First-principles data

Task: estimate the DFT-r2SCAN result for hexagonal Nb5TaN6 [P-62m, no. 189].
Answer: a 5.138 Å, lattice parameter c 5.588 Å, ρ 9.481 g cm⁻³ and average nearest-neighbour interatomic distance 2.201 Å

Q: What does DFT-PBEsol give for trigonal Rh9Ta2Zr [P-3m1, no. 164] (+2% uniaxial strain along [11-20])?
A: The volume is 14.6 Å3/atom.

Task: estimate the HSE06+D3(BJ) result for monoclinic GaIBr [C2/m, no. 12].
Answer: calculated Eg 2.90 eV

Q: What does DFT-PBEsol give for Hg2InAlI4 [P1] (+2.25% biaxial strain in the (001) plane)?
A: The a is 6.876 Å, the lattice parameter b is 6.988 Å, the lattice parameter c is 7.272 Å, the ρ is 5.741 g cm⁻³, the average nearest-neighbour interatomic distance is 2.749 Å and the distance from aluminum to the closest atom in its first coordination shell is 2.537 Å.

Task: estimate the OFR2 result for orthorhombic ordered Hf0.75Zr0.25N [Pmm2, no. 25].
Answer: calculated Eg 0.00 eV

Q: What does PET-MAD-S 1.6 (machine-learned potential) give for monoclinic SnInPt10 [C2/m, no. 12]?
A: The volume is 16.0 Å3/atom.

Task: estimate the DFT-r2SCAN result for monoclinic Sr4GeSeI2 [P2/m, no. 10].
Answer: formation enthalpy -1.66 eV atom⁻¹

Task: estimate the DFT-PBEsol result for monoclinic NbBaP2O8 [C2/m, no. 12] (+2.25% uniaxial strain along [100], other dimensions held) (remark: without LO-TO splitting).
Answer: highest phonon wavenumber at q = 0 (without LO–TO splitting) 1153 cm^-1

Task: estimate the DFT-PBEsol result for orthorhombic ordered Sn0.5Ge2.5C [Cmm2, no. 35] (at 2 GPa) (remark: doubtful: the cell's symmetry or starting geometry may have kept it from a lower structure).
Answer: volume 17.6 Å3/atom

Q: What does r²SCAN+D4 give for tetragonal AuLa2LiO2Se2 [P-4m2, no. 115]?
A: The formation enthalpy is -2.43 eV atom⁻¹.

Task: estimate the DFT-PBEsol result for InAu2AsS4 [P1].
Answer: electron effective mass 0.48 m_e

Q: What does rigid-ion Morse (force field) give for orthorhombic ordered Ge0.75Sn0.25O2 [Pmmm, no. 47]?
A: The volume is 10.0 Å3/atom.

Q: What does rVV10 give for orthorhombic antimony selenide (+2% uniaxial strain along [001], other dimensions held)?
A: The calculated Eg is 0.79 eV.
In the lab, unstrained Sb2Se3 (Pnma) shows a band gap of 1.2 eV (300 K).

Q: What does DFT-HSE06 give for rhombohedral ordered IrBiSe0.25S0.75 [R3, no. 146]?
A: The calculated Eg is 1.36 eV.

Task: estimate the revTPSS result for trigonal ordered Sn0.5Ge0.5 [P3m1, no. 156] (-0.75% biaxial strain in the (11-20) plane).
Answer: volume 28.6 Å3/atom

Task: estimate the DFT (LDA) result for tetragonal Ag2PdY3 [P4/mmm, no. 123].
Answer: volume 21.4 Å3/atom

Q: What does DFT-PBEsol give for trigonal BaSi2 [P-3m1] (-2.4% uniaxial strain along [0001]) (remark: without LO-TO splitting)?
A: The highest phonon wavenumber at q = 0 (without LO–TO splitting) is 411 cm^-1.
Experimentally, BaSi2 (orthorhombic, Pnma) has a highest zone-centre phonon of 486 cm⁻¹ (film, Raman microscopy).

Q: What does DFT (LDA) give for trigonal MoCl6 [P-31m, no. 162] (remark: without LO-TO splitting)?
A: The highest phonon wavenumber at q = 0 (without LO–TO splitting) is 399 cm^-1.

Q: What does DFT-r2SCAN give for Ag2AlBS4 [I-4] (-0.75% biaxial strain in the (001) plane)?
A: The strain perpendicular to the (001) plane is 1.043 %.

Task: estimate the OFR2 result for GdMnCo4 [F-43m] (remark: not the ground state).
Answer: volume 13.5 Å3/atom

Task: estimate the PET-OMat-S (machine-learned potential) result for rhombohedral ordered Hf0.5Zr0.5As0.5P0.5 [R3m, no. 160].
Answer: stiffness matrix element C44 106.6 GPa, Poisson's ratio (Hill) 0.260, longitudinal acoustic velocity (polycrystalline average) 5.301 km/s, isotropic aggregate VS 3.019 km/s and Debye temperature (elastic) 373.2 K

Task: estimate the revTPSS result for cubic Ni3W [Pm-3m, no. 221].
Answer: calculated Eg 0.00 eV

Task: estimate the MACE-MPA-0 (machine-learned potential) result for monoclinic HgAg2GeS2Te2 [C2, no. 5] (remark: without LO-TO splitting).
Answer: highest phonon wavenumber at q = 0 (without LO–TO splitting) 300 cm^-1

Q: What does DFT (LDA) give for tetragonal InSc2YN [P4/mmm, no. 123]?
A: The density of electronic states g(E) within roughly 0.2 eV on either side of the Fermi level is 0.435 states/eV per atom.